r²SCAN run on Mg2Pt6B in P4/mmm finished: shear modulus = 58 GPa, Young's modulus = 160 GPa
r²SCAN run on Cu3Sn in Cmcm finished: shear modulus = 46 GPa, Young's modulus = 124 GPa; vs expt.: shear modulus = 46.7 GPa (by the pulse-echo method), Young's modulus = 123.2 GPa (by the pulse-echo method)
GGA-PBEsol run on Zr2AlC MAX phase finished: shear modulus = 96 GPa, Young's modulus = 233 GPa
r²SCAN run on ScPt6Sb in P4/mmm finished: shear modulus = 64 GPa, Young's modulus = 173 GPa
DFT-LDA run on DyCuIn5 in P4/mmm finished: shear modulus = 23 GPa, Young's modulus = 62 GPa
r²SCAN run on Zr2MoIn in P4/mmm finished: shear modulus = 48 GPa, Young's modulus = 127 GPa
r²SCAN run on Hf2Zr3In3 in Immm finished: shear modulus = 47 GPa, Young's modulus = 122 GPa
r²SCAN run on Sr2Pt3 in R-3m finished: shear modulus = 31 GPa, Young's modulus = 83 GPa
r²SCAN+rVV10 run on Cr3Au5 in Cmmm finished: shear modulus = 48 GPa, Young's modulus = 131 GPa
GGA-PBEsol run on Mg3Nb6O11 in P-3m1 finished: shear modulus = 89 GPa, Young's modulus = 231 GPa
r²SCAN run on Hf2MoIn in P4/mmm finished: shear modulus = 61 GPa, Young's modulus = 159 GPa
r²SCAN+rVV10 run on FeGa2S4 in P-3m1 finished: shear modulus = 24 GPa, Young's modulus = 61 GPa